Simulation summary

1. Ca₃Au₂Hg₂Sb₄ (space group No. 164): SG4 energy of formation -0.57 eV/atom
2. Ru₆BSi₂ (space group No. 189): HSEsol calculated band gap 0.00 eV
3. C₂₂H₂₅Br₂NO₂S₂Sn (space group No. 2): HSE06+D3(BJ) calculated smallest direct gap 2.535 eV, hole mass (harmonic mean over directions) 4.188 m_e
4. ZnSiSe (space group No. 156): DFT-HSE06 calculated band gap 0.00 eV
5. MnCo3 (space group P-6m2): DFT-PBEsol (remark: doubtful) elastic constant C12 180.6 GPa, elastic constant C13 114.7 GPa, elastic constant C33 479.8 GPa, elastic constant C44 124.9 GPa, largest spin moment on one atom 1.404 μB, magnetocrystalline anisotropy (positive for an easy axis) 0.028 meV/atom; vs experiment: Co0.75Mn0.25 (alloy, Fm-3m): ordered moment 0.6 μB (for Co, average moment)
6. Nb₂Co₂GeGa (space group No. 26): SG4 density of states within about 0.4 eV of the Fermi level 0.721 states/eV per atom
7. Sb₂Se₂S (space group No. 160): sX-LDA calculated band gap 0.38 eV; vs experiment: Sb2Se2S (alloy, Pnma): band gap 1.25 eV (nanostructure, optical absorption)
8. Fe₂CoNiB₄ (space group No. 38), (010) plane strained biaxially by -1%: DFT-PBEsol net moment 0.16 μB/atom
9. Cd₄AsSe₂I (space group No. 39): revTPSS (remark: doubtful: it includes the strain energy of another functional's geometry) energy relative to the I-42m order 2.307 meV/atom
10. tellurium hexafluoride (space group No. 229), under 6 GPa pressure: HSE06+D3 (remark: without LO-TO splitting) top optical phonon 762 cm-1
11. CsYCdCl₆ (space group No. 149): DFT-r2SCAN density 2.859 g/cm³, mean distance to the nearest neighbour 2.741 Å, lattice constant a 6.893 Å, lattice constant c 7.719 Å, mean distance from the Y site to its 6 nearest neighbours 2.648 Å
12. LiCa₄TaNb₂O₁₂ (space group No. 139): DFT-r2SCAN volume 12.5 Å³/atom